Calculated properties

1. red copper oxide (Pn-3m): GW (G₀W₀@PBE) theoretical bandgap 1.21 eV; vs experimental value: band gap = 2.1 eV (298 K)
2. CuAu-I ordered InGaAs2 (P-4m2), at 4.5 GPa: GGA-PBEsol theoretical bandgap 0.19 eV; vs experimental value: Ga0.5In0.5As (alloy): band gap = 0.8 eV (polycrystal, 100 K, direct, n = 5e16 to 2.5e18 cm-3, photoconductivity)
3. Ta3V intermetallic (P2/m), +1.6% (001) biaxial strain: r2SCAN+SOC theoretical bandgap 0.00 eV
4. Hf3Si3N8 (R-3m): GGA-PBE theoretical bandgap 1.42 eV
5. Ti4HfC2N3 (R3m): GGA-PBEsol theoretical bandgap 0.00 eV
6. Al2Ga4P5As (Cm): GGA-PBEsol theoretical bandgap 1.32 eV
7. Y3Pd4 intermetallic (R-3), at 2 gigapascals: r²SCAN theoretical bandgap 0.00 eV
8. ordered Ga0.75Al0.25N (Cm): HSE06@PBE theoretical bandgap 3.94 eV; vs experimental value: Ga0.75Al0.25N (alloy, amorphous): optical gap = 4.1 eV (film, from transmission cutoff near 300 nm, UV-visible transmission)
9. tausonite (strontium titanium trioxide), at 4 gigapascals: GW (G₀W₀@PBE) theoretical bandgap 3.37 eV; vs experimental value: SrTiO3 (perovskite, Pm-3m) at ambient pressure: band gap = 3.3 eV
10. hafnium tin oxide HfSnO4 (Pmc2_1), in the HfTiO4 lattice: GGA-PBEsol theoretical bandgap 2.69 eV
11. chromium orthoniobate (I-4m2): GGA-PBE theoretical bandgap 0.00 eV; vs experimental value: CrNbO4 (alloy, P42/mnm): band gap = 2.39 eV (UV-vis diffuse reflectance)
12. chalcopyrite silver selenogallate (I-42d), +1.5% (001) biaxial strain: GGA-PBEsol theoretical bandgap 0.18 eV; vs experimental value: unstrained AgGaSe2 (chalcopyrite, I-42d): band gap = 1.8 eV (298 K)